Calculations on the (201) surface of MgV6O15 (Cm) with r²SCAN yield a surface formation energy of 0.37 J m⁻².
Calculations on ScGa2CrSe6 (Cm) with r2SCAN+rVV10 yield a highest magnetic moment on any atom of 2.94 μ_B, a saturation magnetization of 0.00 T and an energy of the lowest non-ferromagnetic order relative to the ferromagnetic state of -8 meV per magnetic atom.
With HSE, we obtain for CuO (Cccm) a highest magnetic moment on any atom of 0.70 μ_B, a saturation magnetization of 0.00 T and an energy of the lowest non-ferromagnetic order relative to the ferromagnetic state of -40 meV per magnetic atom. In the lab, CuO (C2/c) shows an ordered moment of 0.65 μB (for Cu).
Calculations on TiSi2O5 (P1) with r2SCAN+U (remark: the magnetic order is undecided) yield a highest magnetic moment on any atom of 0.77 μ_B, a saturation magnetization of 0.09 T and an energy of the lowest non-ferromagnetic order relative to the ferromagnetic state of 0.0 meV per magnetic atom.
Calculations on orthorhombic LaInO3 (Pnma) with HSE yield a formation enthalpy of -2.60 eV per atom.
With r2SCAN+rVV10, we obtain for V3PdSb3 (P1) a volume of 19.3 Å3/atom.
Calculations on cubic RbAu (P-43n) with HSE yield a calculated bandgap of 1.55 eV.
With r2SCAN+U, we obtain for orthorhombic FeHfF6 (Immm) an E(lowest collinear) − E(spin spiral) of 0.0 meV per magnetic atom, a deviation from collinearity of the nearest mutually rotated spins in the spin spiral of 0.00 degrees and a magnitude of the spin-spiral wave vector q of 0 ° per nm.
Calculations on orthorhombic Cd2BeO3 (Pca2_1) with r²SCAN yield a ρ of 6.99 g/cc, a decomposition energy ΔE_d (compound minus competing phases) of 49 meV atom⁻¹ and an atomization energy per atom of 4.19 eV per atom.
Calculations on a (11-23) slab of rhombohedral Sb4S3 (R-3m) with r2SCAN+rVV10 yield a surface formation energy of 0.49 J m⁻².
Calculations on monoclinic ordered Ga0.5Al0.5BO3 (C2/c) with r²SCAN yield a volume of 7.8 Å3/atom.
With r2SCAN+U, we obtain for BaCuFeF6 (P21/c) a ρ of 4.78 g/cc and a decomposition energy ΔE_d (compound minus competing phases) of 80 meV atom⁻¹.
Calculations on rock salt MgSe (Fm-3m) (type: zinc blende) with the RPA on a second structure type (on r2SCAN's orbitals) yield a RPA relative energy of the zinc-blende phase of 10 meV atom⁻¹ and an unsigned energy difference vs. the zinc blende polymorph (RPA) of 10 meV atom⁻¹.
With r2SCAN+rVV10, we obtain for tetragonal VAuSb (P4/nmm) a calculated bandgap of 0.00 eV.
Calculations on tetragonal Ti5Si3 (I4/mcm) with r²SCAN yield a volume of 15.2 Å3/atom. Experimentally, Ti5Si3 (P63/mcm) has a volume of 15.57 Å³/atom (diffraction).
Calculations on monoclinic SnNbSe4 (P2/m) with r2SCAN+rVV10 yield a volume of 24.1 Å3/atom.
With r²SCAN, we obtain for tetragonal MnPd4Pt4 (I4/mmm) a shear modulus of 69 GPa and an E-modulus of 187 GPa.
With r²SCAN, we obtain for orthorhombic Ba2TiSiP4 (Fddd) a calculated bandgap of 0.65 eV.
Calculations on tetragonal MnHfTi4N5 (P4/nmm) with r²SCAN yield a formation enthalpy of -1.72 eV per atom.
Calculations on cubic TiFeRhGa (F-43m) with revTPSS yield a formation enthalpy of -0.69 eV per atom.
Calculations on orthorhombic Co4Si3 (Pnma) with r²SCAN yield a net spin moment of 0.42 μB/atom.
Calculations on Mn4RhIr (P4/mmm) with r²SCAN yield an incompressibility of 142 GPa.
With r2SCAN+rVV10, we obtain for monoclinic AlSi2Bi (Pm) a volume of 23.0 Å3/atom.
With r2SCAN+rVV10, we obtain for the (001) surface of Ba2Sb (I4/mmm) a surface formation energy of 0.45 J m⁻².
With r²SCAN, we obtain for NbRuIn2Sn3 (P42/mcm) a formation enthalpy of 0.10 eV per atom.
With r²SCAN, we obtain for tetragonal Zn3InAlN4 (I-4m2) a net spin moment of 0.00 μB/atom.
Calculations on LaCoGe (P4/nmm) with r²SCAN yield a volume of 21.2 Å3/atom. In experiments on LaCoGe (P4/nmm), the volume is 20.60 Å³/atom (diffraction).
With HSE, we obtain for monoclinic ThVO4 (P2_1/c) (remark: the magnetic order is undecided) a net spin moment of 0.17 μB/atom.
Calculations on rhombohedral Ga2Ge7 (R-3m) with r²SCAN yield a calculated bandgap of 0.00 eV.
With r2SCAN+rVV10, we obtain for orthorhombic Cd3TeSe2 (Fdd2) an incompressibility of 50 GPa.
Calculations on the (100) surface of Hf2Ni9Sn (P4/mmm) (no spin) with GGA-PBEsol yield a surface formation energy of 2.48 J m⁻².
With r2SCAN+U, we obtain for triclinic Mg7Mn2V3O12 (P-1) a formation enthalpy of -2.63 eV per atom.